DFT results

We ran GGA-PBEsol on Al3PAs2 [Imm2] and found that its bulk modulus is 77 GPa. We ran GGA-PBE on filled skutterudite LaFe4P12 and found that its energy of formation is -0.6 eV/atom. When InGa3Al2N6 [P3m1] is calculated with HSE, the theoretical smallest direct gap is 2.024 eV. When LiLu4InS8 [F-43m] is calculated with PET-OMat-S (machine-learned potential), the energy of formation is -1.7 eV/atom. When wurtzite-stannite Cu2ZnSiS4 (ε_biax = -3.6% in the (001) plane) is calculated with GGA-PBEsol, the lattice constant a is 7.022 Å, the lattice constant b is 6.143 Å, the lattice constant c is 6.243 Å, the density is 4.301 g/cm³, the mean distance to the nearest neighbour is 2.172 Å and the shortest distance from S to its first shell of neighbours is 2.119 Å. Measurements on Cu2ZnSiS4 (Pmn21) find a = 7.437, b = 6.4, c = 6.139 Å (296 K, diffraction, on the paper's own axes). Measurements on unstrained Cu2ZnSiS4 (orthorhombic, Pmn21) find a density of 3.964 g/cm³ (calculated from X-ray cell). When zincblende InP is calculated with PET-MAD-S 1.6 (machine-learned potential), the volume is 26 Å³/atom. In experiments on it, the volume is 25.41 Å³/atom (diffraction). We ran GGA-PBEsol on wurtzite AlAs [P6_3mc] (in the GaAs lattice) and found that its shear modulus (Hill average) is 37.88 GPa, its Young's modulus (Hill average) is 96.60 GPa, its elastic constant C11 is 127.6 GPa, its elastic constant C12 is 49.89 GPa and its elastic constant C13 is 35.91 GPa. As measured, unstrained AlAs (F-43m) has a shear modulus of 42.4 GPa and a Young's modulus of 116 GPa. When TiSiCO6 [P2] (on the lattice of SiGeCO6) is calculated with GGA-PBE, the theoretical band gap is 4.0 eV. We ran GGA-PBE on Ag [Fm-3m] and found that its density of states within about 0.2 eV of the Fermi level is 0.262 states/eV per atom, its mean Fermi velocity is 14.22 10⁵ m/s, its shear modulus (Hill average) is 28.92 GPa, its Young's modulus (Hill average) is 78.62 GPa, its elastic constant C11 is 113.8 GPa and its elastic constant C12 is 82.69 GPa. In the lab, it shows a shear modulus of 29 GPa (polycrystal, cast block, average over directions, torsion), a Young's modulus of 75 GPa (annealed), a C11 of 122.2 GPa (fcc, single crystal, 298 K, adiabatic) and a C12 of 94 GPa (fcc, single crystal, 300 K). When Mg6S3SeTe2 [P3m1] is calculated with PW91, the energy of formation is -1.3 eV/atom. We ran PBE+D3(BJ) on Bi2SbSe3 [P3m1] (ε_biax = +2% in the (0001) plane) and found that its strain normal to the (0001) plane is -2.270 %. When CoPtCu2 [Cmmm] is calculated with GGA-PBE, the density of states within about 0.2 eV of the Fermi level is 1.122 states/eV per atom, the mean Fermi velocity is 2.687 10⁵ m/s, the spin polarisation near the Fermi level is -70.55 %, the largest spin moment on one atom is 1.832 μB, the Drude plasma energy (mean over directions) is 5.590 eV and the resistivity times mean free path, ρλ (mean over directions) is 7.568 10⁻¹⁶ Ω m². When Ca2BiNbO6 [Amm2] is calculated with r2SCAN+rVV10, the energy of formation is -2.6 eV/atom. When PbZnSe2 [R-3m] (ε_biax = -1.2% in the (0001) plane) is calculated with SevenNet-l3i5 (machine-learned potential), the volume is 24 Å³/atom. We ran GGA-PBE on RbScNb2O6 [I-42m] (in the RbScRu2O6 lattice) and found that its density of states within about 0.2 eV of the Fermi level is 0.542 states/eV per atom. We ran BLYP on In2GaAlS6 [P-6m2] (remark: doubtful: it includes the strain energy of another functional's geometry) and found that its energy of formation is -0.6 eV/atom.